formula  space group  case  method  remark  result  measured
TaCoAl$_2$  Fmmm, no. 69  +1.6% uniaxial deformation along [010]  PBEsol  -  DOS within ~0.4 eV of E$_F$ 0.921 states/eV per atom; maximum site-projected spin moment 1.035 μB; energy difference ΔE with respect to the unstrained lattice 2.412 meV atom⁻¹; σ (uniaxial, tension positive) 3.188 GPa  -
SrLa$_2$TiO$_6$  R32, no. 155  -  LAK  -  calculated smallest direct gap 2.466 eV  -
rock salt MgO  -  -  PBEsol+D3(BJ)  -  harmonic average of the effective mass of holes over crystal directions 0.848 m₀  -
TiSi$_3$O$_8$  C2/m, no. 12  lattice fixed to that of GeSi$_3$O$_8$  PBEsol  without LO-TO splitting  highest phonon wavenumber at q = 0 (without LO–TO splitting) 917 cm^-1  -
Pt$_2$Ni$_2$SiGe$_3$  Pm, no. 6  -  PET-OMat-S (machine-learned potential)  without LO-TO splitting  highest phonon wavenumber at q = 0 (without LO–TO splitting) 366 cm^-1  -
Ga2AlAs3  Imm2  -0.8% uniaxial strain along [010]  PBEsol  -  energy difference ΔE with respect to the unstrained lattice 0.484 meV atom⁻¹; σ (uniaxial, tension positive) -0.855 GPa  -
Ga$_4$Se$_3$S  P3m1, no. 156  biaxially strained by -3.6% in the (0001) plane  LDA  -  energy difference ΔE with respect to the unstrained lattice 26.34 meV atom⁻¹; ⟨σ$_∥$⟩ (tension positive) -5.296 GPa  -
Ti2NbC2N  I4mm  -4.5% uniaxial strain along [100]  PBEsol  -  mean atomic volume 10 A^3/atom  -
Ga$_7$SbAs$_8$  Pm, no. 6  lattice fixed to that of Ga$_7$AlAs$_8$  r2SCAN  -  DOS within ~0.4 eV of E$_F$ 0.164 states/eV per atom  -
bcc W  -  -  r2SCAN  -  mean atomic volume 16 A^3/atom  volume 15.85 Å³/atom (diffraction)
GaInBN$_3$  P3m1, no. 156  -  PBE  -  mean atomic volume 11 A^3/atom  -
Cd2SSe  P3m1  +3% biaxial strain in the (11-20) plane  PBEsol  -  mean atomic volume 27 A^3/atom  -
GeSi$_{11}$  C2, no. 5  [100]–[010] shear strain: +0.75%  PBEsol  -  harmonic average of the effective mass of holes over crystal directions 0.206 m₀  -
Na3N  P63/mmc  -  PBEsol  -  mean atomic volume 16 A^3/atom  Na3N (Pm-3m): volume 26.37 Å³/atom (293 K, diffraction)
B2 TiRu  Pm-3m  -  LDA  doubtful  Fermi velocity averaged over the Fermi surface 6.829 10⁵ m/s  -
YTi$_2$Pb$_2$Sb  P4mm, no. 99  at 2 GPa  LDA  -  DOS within ~0.2 eV of E$_F$ 0.918 states/eV per atom  -
HfZrO$_4$  P2$_1$, no. 4  biaxially strained by +2.4% in the (001) plane  PET-OMAD-S (machine-learned potential)  -  mean atomic volume 11 A^3/atom  -
CaTe  P6$_3$/mmc, no. 194  -  PBEsol  -  static relative permittivity 8  -
In$_3$AlN$_4$  Cm, no. 8  biaxially strained by +1.5% in the (001) plane  r2SCAN  -  effective mass of electrons 0.10 m₀  -
PbGe$_3$Se$_4$  Pm, no. 6  -  rev-vdW-DF2  doubtful  effective mass of electrons 0.23 m₀  -
Ti$_3$VO$_8$  C2/m, no. 12  [010]–[100] shear strain: +5.4%  SCAN  doubtful: the run may have ended in a false, metastable or unconverged electronic or spin state  DOS within ~0.4 eV of E$_F$ 0.222 states/eV per atom; spin polarisation near the Fermi level 99.45 %; maximum site-projected spin moment 0.974 μB  -
KLiTa$_2$O$_6$  R32, no. 155  -  HSE06@PBE  -  calculated smallest direct gap 4.377 eV  -
Al$_2$SeS  -  isolated sheet  LDA  -  harmonic average of the effective mass of holes over crystal directions 2.277 m₀  -
TiTaAl2  Pmmm  at 3 GPa  PBEsol  -  DOS within ~0.2 eV of E$_F$ 0.641 states/eV per atom  -